RPA@r2SCAN predicts that TiAg2 (space group P6/mmm) has an enthalpy of formation of 0.12 eV/atom.

LDA predicts that NiAlSb (space group F$\bar{4}$3m, #216) has an enthalpy of formation of -0.40 eV/atom.

r2SCAN+SOC predicts that Sc6AsPS4 (space group C2/m) has an enthalpy of formation of -2.01 eV/atom.

PBEsol gives InAlPSb (space group R3m) an enthalpy of formation of -0.16 eV/atom.

PBEsol predicts that Ti$_{4}$C$_{2}$PS (space group P$\bar{6}$m2, #187) has an enthalpy of formation of -1.26 eV/atom.

PBEsol gives Ti$_{3}$W$_{5}$ (space group Pmm2, #25) an enthalpy of formation of 0.04 eV/atom.

TPSS gives LiCuInGaTe$_{4}$ (space group I$\bar{4}$, #82) (remark: doubtful: it includes the strain energy of another functional's geometry) an enthalpy of formation of -0.41 eV/atom.

HSE06 predicts that L10 AuCu has an enthalpy of formation of -0.09 eV/atom. Measurements on it find a formation enthalpy of -18 kJ/mol (at 320 K, by liquid tin solution calorimetry).

HSE06 predicts that VInSbF$_{6}$ (space group P3, #143) (remark: doubtful: it relaxed to a cell whose proportions differ from the given one's by over 8%) has an enthalpy of formation of -2.45 eV/atom.

r2SCAN predicts that ordered BaZn$_{0.5}$Cd$_{0.5}$ (space group P4/mmm, #123) has an enthalpy of formation of -0.24 eV/atom.

MACE-MPA-0 (machine-learned potential) gives HgGa$_{4}$As$_{4}$S (space group R3m, #160) an enthalpy of formation of -0.32 eV/atom.

PET-OMat-S (machine-learned potential) predicts that InGaB$_{2}$N$_{4}$ (space group I$\bar{4}$2m, #121) has an enthalpy of formation of -0.24 eV/atom.

r2SCAN gives Fe$_{2}$O$_{5}$ (space group C2/m, #12) (remark: not the ground state; doubtful) an enthalpy of formation of -0.96 eV/atom.

PET-OMat-S (machine-learned potential) gives Nb$_{3}$VC$_{2}$N$_{2}$ (space group R$\bar{3}$m, #166) an enthalpy of formation of -0.73 eV/atom.

TPSS predicts that Au$_{2}$CdSiS$_{3}$Te (space group Cm, #8) (remark: doubtful: it includes the strain energy of another functional's geometry) has an enthalpy of formation of -0.18 eV/atom.

PBEsol gives BaMg$_{2}$S$_{3}$ (space group Immm, #71) an enthalpy of formation of -1.68 eV/atom.

PBEsol gives Tl$_{2}$SBr$_{6}$ (space group Fm$\bar{3}$m, #225) an enthalpy of formation of -0.53 eV/atom.

r2SCAN gives Zr4TiV3As4 (space group C2/m) an enthalpy of formation of -1.02 eV/atom.

rVV10 gives V$_{2}$Ni$_{4}$Al$_{3}$Ga$_{3}$ (space group I4/mmm, #139) an enthalpy of formation of -0.38 eV/atom.

MACE-MPA-0 (machine-learned potential) gives Ti$_{3}$TaIn$_{2}$ (space group P4/mmm, #123) an enthalpy of formation of -0.14 eV/atom.

r2SCAN+rVV10 gives AsSbOS2 (space group P4/nmm) (remark: doubtful: it includes the strain energy of another functional's geometry) an enthalpy of formation of -0.40 eV/atom.

r2SCAN+D3(BJ) predicts that BiYO$_{3}$ (space group R$\bar{3}$, #148) has an enthalpy of formation of -2.57 eV/atom.

LDA gives HfVSi (space group P4/nmm, #129) (remark: doubtful: it includes the strain energy of another functional's geometry) an enthalpy of formation of -0.77 eV/atom.

r2SCAN gives Hg$_{3}$Pb$_{2}$Se$_{5}$ (space group R3m, #160) an enthalpy of formation of -0.32 eV/atom.

BLYP gives ZrCo2Sb2 (space group I4/mmm) an enthalpy of formation of 0.04 eV/atom.

HSE06 gives MnPd$_{2}$Pt (space group P4/mmm, #123) an enthalpy of formation of -0.54 eV/atom.

HSE06 predicts that PbAu2ZnGa (space group P3m1) has an enthalpy of formation of -0.07 eV/atom.

r2SCAN gives W2AlRh (space group Pmm2) an enthalpy of formation of -0.07 eV/atom.

r2SCAN predicts that Na$_{2}$HfBr$_{2}$I$_{4}$ (space group C2/m, #12) has an enthalpy of formation of -1.51 eV/atom.

PBEsol+D3(BJ) gives ordered Cd$_{0.5}$Hg$_{0.5}$Se (space group P4/mmm, #123) an enthalpy of formation of -0.28 eV/atom.

r2SCAN+rVV10 predicts that W$_{2}$O$_{2}$I$_{7}$Br (space group P1, #1) has an enthalpy of formation of -0.95 eV/atom.

r2SCAN+D3(BJ) gives ordered ZrTe$_{0.25}$Se$_{0.75}$ (space group I4mm, #107) an enthalpy of formation of -1.33 eV/atom.